compound, space group, case, theory, V/N [A^3/atom], expt.
NiPt2, "I4/mmm, no. 139", -, EAM (force field), 13, -
L10 PdCu, -, -, PBEsol, 13, PdCu (Pm-3m): volume = 13.34 Å³/atom (diffraction)
Ba4Zr3PbO12, "Im-3m, no. 229", +1.6% uniaxial deformation along [111], r2SCANh, 15, -
RhPtNiAl3, "P3m1, no. 156", -, MACE-MPA-0 (machine-learned potential), 14, -
InGaP2, P3m1, at 0.5 GPa, OFR2, 23, -
SrBr2, Pnma, -, TM, 34, volume = 37.65 Å³/atom (diffraction)
Ag3PSe4, "P-43m, no. 215", -, WC, 24, -
WAg2Cu, "P4/mmm, no. 123", -, r2SCAN, 15, -
In2PbBr2I2, "C2/m, no. 12", +0.8% (100) biaxial strain, PBEsol, 37, -
LaPtBr, P-3m1, -, rVV10, 30, -
AlNb2B6, "P6/mmm, no. 191", -, PET-OMat-S (machine-learned potential), 9, -
YTiWIr2, "I-4m2, no. 119", -, r2SCAN+D3(BJ)-ATM, 19, -
AlNH2, "Cm, no. 8", -, PBEsol+D3, 9, -
AgZnAsS4, I-4, -, BEEF-vdW, 23, -
Li2TlInI4, "P2/m, no. 10", -, r2SCAN+rVV10, 33, -
W2TiMoSi4, "Pm, no. 6", -, r2SCAN, 14, -
γ-Ge3N4, Fd-3m, -2% uniaxial strain along [001], rMS-RPBEl, 10, -
Sr2AuAg, "P4/mmm, no. 123", -, MS2, 28, -
TaVC, "P31m, no. 157", -, SevenNet-0 (machine-learned potential), 13, -
NaCl-type barium oxide, -, +2.4% uniaxial deformation along [001], PBEsol, 21, -
Au2Cu, P-1, -, LDA, 15, -
Cu2CdSiSTe3, "Cm, no. 8", -, SevenNet-0 (machine-learned potential), 26, -
KAu2, Imma, -, HSE06, 26, KAu2 (P63/mmc): volume = 22.34 Å³/atom (diffraction)
Pd2Ag2Al, "I4/mmm, no. 139", -, MS-PBEl, 15, -
In2STe2, "I41md, no. 109", -, PBEsol, 40, -
hexagonal close-packed rubidium, -, -, r2SCAN, 96, "Rb (Im-3m): volume = 88.56 Å³/atom (90 K, diffraction)"
ZrMnZn4, "F-43m, no. 216", -, PBEsol, 14, -
LaCuZn2Ge, "Fmm2, no. 42", -, HSE12s, 19, -
CaTlInBr2Cl2, Cm, -, r2SCAN, 33, -
VMoGe4, Cmmm, -, OFR2, 15, -
omega-phase titanium, -, -, r2SCAN, 17, Ti (P63/mmc): volume = 17.66 Å³/atom (diffraction)
titanium dioxide, "Fd-3m, no. 227", -, rigid-ion Morse (force field), 23, TiO2 (P42/mnm): volume = 10.39 Å³/atom (diffraction)